Calculated properties

Q: What does SevenNet-l3i5 (machine-learned potential) give for Co₃Fe₅Ni₂ in Cmmm (biaxially strained by +2% in the (001) plane)?
A: The volume is 11 Å³ per atom.

Experimentally, unstrained ZnSe (F-43m) has a band gap of 2.82 eV.
Q: What does GW (G0W0 from PBE) give for zinc monoselenide (biaxially strained by +1.5% in the (001) plane)?
A: The theoretical smallest direct gap is 2.243 eV.

Measurements on AuSn (P63/mmc) find a volume of 22.35 Å³/atom (diffraction).
Task: estimate the GGA-PBE result for δ-AuSn in P6₃/mmc.
Answer: volume 24 Å³ per atom

Q: What does DFT-LDA give for Cu₂InO₄Sc in C2/m?
A: The elastic Debye temperature is 380.6 K.

Task: estimate the PET-OMAD-S (machine-learned potential) result for Ga₂NP in P3m1 (biaxially strained by -3% in the (0001) plane).
Answer: volume 15 Å³ per atom

Task: estimate the LDA+U result for TaSbO5 in I4mm.
Answer: lowest optical phonon at the zone centre (negative if imaginary) -167.2 cm⁻¹

Task: estimate the PET-MAD-S 1.6 (machine-learned potential) result for AgNbRu₂ in Fm3̄m.
Answer: lowest optical phonon at the zone centre (negative if imaginary) 134.7 cm⁻¹

Task: estimate the GGA-PBE result for CuIn in P-6m2.
Answer: density of states within about 0.2 eV of the Fermi level 0.328 states/eV per atom